Calculated properties

At the optB88-vdW level, IrSiP (Pmn2<sub>1</sub>, orthorhombic) (+1.5% biaxial strain in the (010) plane, other dimensions held) (remark: doubtful: the gap is so narrow that the bands may be crossed or inverted) shows a computed bandgap energy of 0.09 eV.
At the GW (G₀W₀@r²SCAN) level, CsOsF<sub>6</sub> (R-3m, rhombohedral) shows a computed bandgap energy of 5.60 eV.
At the HSE06 hybrid DFT level, PdPtNi<sub>2</sub>Si<sub>4</sub> (P1, triclinic) (P1 order with 67% unlike pairs) shows a computed bandgap energy of 0.00 eV.
According to MVS, Pb<sub>2</sub>Hg<sub>4</sub>SSe<sub>5</sub> (P3m1, trigonal) has a computed bandgap energy of 0.81 eV.
At the SCAN level, KRhGeS<sub>4</sub> (Imma, orthorhombic) shows a computed bandgap energy of 0.49 eV.
At the r2SCAN meta-GGA level, tetragonal YNbO<sub>4</sub> (I4<sub>1</sub>/a, tetragonal) shows a computed bandgap energy of 4.33 eV. When YNbO4 (monoclinic fergusonite, C2/c) is measured, the band gap is 4.56 eV (powder, 300 K, diffuse reflectance).
According to HSE06+D3(BJ), C28H22O2S4 (P21/c) (at 4 GPa) has a computed bandgap energy of 1.51 eV.
According to HSE12s+SOC, Zr5Se6Te4 (P-3m1) (+0.5% biaxial strain in the (0001) plane) has a computed bandgap energy of 0.00 eV.
At the r2SCAN meta-GGA level, V<sub>2</sub>WRu<sub>3</sub>Si<sub>3</sub> (Amm2, orthorhombic) shows a computed bandgap energy of 0.00 eV.
According to HSE03, CaPd<sub>2</sub>SiP (I4mm, tetragonal) has a computed bandgap energy of 0.00 eV.
At the B3LYP level, Li<sub>5</sub>NBr<sub>2</sub> (Immm, orthorhombic) shows a computed bandgap energy of 3.81 eV.
At the PBEsol+SOC level, Sr<sub>2</sub>PtPd<sub>3</sub>Ga<sub>4</sub> (P-4m2, tetragonal) shows a computed bandgap energy of 0.00 eV.